| Compound | Symmetry | System | Theory | Result | measured |
|---|---|---|---|---|---|
| C$_{6}$H$_{14}$O$_{5}$ | C2 | pressure: 1.5 GPa | r²SCAN+D3(BJ) | a-axis lattice constant 10.40 Å; cell parameter along the b axis 7.150 Å; c-axis lattice parameter 4.905 Å; mass per unit volume 1.570 g/cc; mean nearest-neighbour distance 1.048 Å; shortest H–neighbor distance in the first coordination shell 0.988 Å | C6H14O5 (C2): a = 10.675, b = 7.35, c = 5.197 Å (on the paper's own axes) |
| Ga$_{3}$Al$_{3}$As$_{2}$Sb$_{4}$ | P3m1 | - | DFT-r2SCAN | a-axis lattice constant 4.238 Å; c-axis lattice parameter 20.98 Å; mass per unit volume 4.717 g/cc; mean nearest-neighbour distance 2.565 Å; shortest As–neighbor distance in the first coordination shell 2.467 Å; distance from As to its farthest first-shell neighbor 2.560 Å | - |
| Zr$_{3}$NiO | Cmcm | -1% uniaxial strain parallel to [100] | DFT-r2SCAN | a-axis lattice constant 3.302 Å; cell parameter along the b axis 10.98 Å; c-axis lattice parameter 8.809 Å; mass per unit volume 7.243 g/cc; mean nearest-neighbour distance 2.361 Å; shortest Ni–neighbor distance in the first coordination shell 2.644 Å | - |
| ordered HgSe$_{0.6}$Te$_{0.4}$ | Imm2 | pressure: 1 GPa | DFT-r2SCAN | a-axis lattice constant 4.466 Å; cell parameter along the b axis 22.30 Å; c-axis lattice parameter 6.276 Å; mass per unit volume 7.942 g/cc; mean nearest-neighbour distance 2.685 Å; shortest Hg–neighbor distance in the first coordination shell 2.647 Å | - |
| Mn$_{3}$Fe$_{3}$Pt$_{2}$Ni$_{2}$ | P4mm | - | DFT-PBEsol | a-axis lattice constant 2.718 Å; c-axis lattice parameter 16.55 Å; mass per unit volume 11.40 g/cc; mean nearest-neighbour distance 2.488 Å; shortest Pt–neighbor distance in the first coordination shell 2.624 Å; distance from Pt to its farthest first-shell neighbor 2.718 Å | - |
| ilmenite magnesium titanium trioxide | - | -1.5% uniaxial strain parallel to [0001] | DFT-HSE06 | a-axis lattice constant 5.057 Å; c-axis lattice parameter 13.66 Å; mass per unit volume 3.957 g/cc; mean nearest-neighbour distance 1.897 Å; shortest Ti–neighbor distance in the first coordination shell 1.861 Å; distance from Ti to its farthest first-shell neighbor 2.081 Å | unstrained MgTiO3 (geikielite, ilmenite type, R-3): density 3.896 g/cm³ (299 K, X-ray diffraction); unstrained MgTiO3 (ilmenite-type rhombohedral, R-3): a = 5.055, c = 13.894 Å (powder XRD) |
| C$_{30}$H$_{20}$ | P-1 | pressure: 2 GPa | HSE06+D3 | a-axis lattice constant 8.983 Å; c-axis lattice parameter 10.52 Å; mass per unit volume 1.450 g/cc; mean nearest-neighbour distance 1.143 Å; shortest H–neighbor distance in the first coordination shell 1.078 Å; distance from H to its farthest first-shell neighbor 1.084 Å | - |
| CdZn$_{5}$Se$_{4}$Te$_{2}$ | P31m | biaxial ε$_{∥}$ = -1.6%, (0001) plane | DFT-HSE06 | a-axis lattice constant 7.121 Å; c-axis lattice parameter 6.933 Å; mass per unit volume 5.512 g/cc; mean nearest-neighbour distance 2.497 Å; shortest Se–neighbor distance in the first coordination shell 2.440 Å; distance from Se to its farthest first-shell neighbor 2.660 Å | - |